- Ba2Sr3Pd in Immm: AM05 theoretical band gap 0.0 eV
- BaZn2O3 in Immm: DFT-LDA energy of formation -2.2 eV per atom
- CdGe2SeTe2 in P3m1: rVV10 energy of formation -0.2 eV per atom
- Na5LiO6 in Cm: r2SCAN meta-GGA volume 12 Å³ per atom
- RbZnSbCl6 in P312: r2SCAN meta-GGA theoretical band gap 3.7 eV
- AgZn2GaSe4 in I-42m, ε = +2.4% along [110], all other strain components zero: Hartree-Fock (remark: without LO-TO splitting) top optical phonon 245 cm⁻¹
- 3C-silicon carbide, biaxially strained by +0.5% in the (110) plane: Tersoff (force field) energy relative to the unstrained cell 0.866 meV/atom, mean in-plane stress, positive in tension 2.815 GPa
- Ba2Ag2Cd2S5 in C2/m: HSE06 hybrid DFT volume 25 Å³ per atom
- GeSiO4 in Cmmm, under +3% shear between [001] and [100]: PET-OMat-S+D3(BJ) (machine-learned potential) mean lattice thermal conductivity at 300 K 47.53 W/(m K), mean lattice thermal conductivity at 300 K with a single isotope of each element 49.71 W/(m K)
- HfSeH2 in R-3m, -3% biaxial strain in the (0001) plane: vdW-DF3-opt1 energy relative to the unstrained cell 19.93 meV/atom, mean in-plane stress, positive in tension -8.717 GPa
- CdHg6S7 in R3m: HSE06 hybrid DFT energy of formation -0.3 eV per atom
- scandium aluminate in P2_1/m: DFT (PBEsol) elastic Debye temperature 677.0 K
- Zr2V3Ir in R-3m: r2SCAN meta-GGA volume 17 Å³ per atom
- A15 Zr3Hg: optB88-vdW density of states within about 0.2 eV of the Fermi level 0.778 states/eV per atom
- Be2PN3 in Cmc2_1: r2SCAN meta-GGA energy of formation -1.2 eV per atom
- MgHgS2 in Pmn2_1: HISS theoretical band gap 3.4 eV
- xenon in P6_3/mmc, at a pressure of 1.5 GPa: SevenNet-l3i5+D3(BJ) (machine-learned potential) lowest optical phonon at the zone centre (negative if imaginary) 25.86 cm⁻¹
- InGa4P2Bi3 in R3m: TASK density of states within about 0.2 eV of the Fermi level 0.041 states/eV per atom
- Hf2AgCu in P4mm: PET-MAD-S 1.6 (machine-learned potential) energy of formation -0.1 eV per atom
- Ca2TiPbO6 in Fm-3m: r2SCAN meta-GGA mean electron mass 0.38 electron masses
- YFe2Ga2C in P4/mmm, biaxially strained by +1.5% in the (001) plane: DFT (PBEsol) volume 13 Å³ per atom
- WRuAl in I4mm: DFT (PBEsol) density of states within about 0.2 eV of the Fermi level 0.466 states/eV per atom, mean Fermi velocity 4.707 10⁵ m/s, shear modulus (Hill average) 130.4 GPa, Young's modulus (Hill average) 332.1 GPa, elastic constant C11 421.2 GPa, elastic constant C12 133.8 GPa
- Ga3Al2P2Sb3 in R3m: PET-OMat-S (machine-learned potential) (remark: without LO-TO splitting) top optical phonon 404 cm⁻¹
- Ag2HgSiO4 in I-42m: AM05 density of states within about 0.2 eV of the Fermi level 0.314 states/eV per atom
- L12 VRh3, uniaxial [111] strain of -0.75%: r2SCAN meta-GGA volume 13 Å³ per atom [measured: unstrained VRh3 (Pm-3m): volume = 13.55 Å³/atom (diffraction)]
- LaSc2Si3 in P4/mmm: LDA (VWN) density of states within about 0.2 eV of the Fermi level 0.866 states/eV per atom
- CaHfGeO5 in C2/c, biaxially strained by +3% in the (001) plane: r2SCAN meta-GGA volume 14 Å³ per atom
- Al4PAs3 in Pmm2, uniaxial [001] strain of -1.5%: HSE06 hybrid DFT theoretical smallest direct gap 1.998 eV
- H in I4/mmm, at 1 GPa: MACE-MPA-0+D3(BJ) (machine-learned potential) (remark: without LO-TO splitting) top optical phonon 4339 cm⁻¹ [measured: H2 (P63/mmc) at ambient pressure: highest zone-centre phonon = 4150 cm⁻¹ (coherent Raman spectroscopy of the Q1(0) vibron)]
- LiTiRuP in F-43m: PET-OMat-S+D3(BJ) (machine-learned potential) energy of formation -0.8 eV per atom
- Bi4SOSe2Cl4 in Cm, uniaxial [001] strain of +1.5%: DD-RSH-CAM theoretical band gap 2.3 eV
- SrMgZnGa2 in I-4m2, -0.75% biaxial strain in the (110) plane: HSE06 hybrid DFT volume 22 Å³ per atom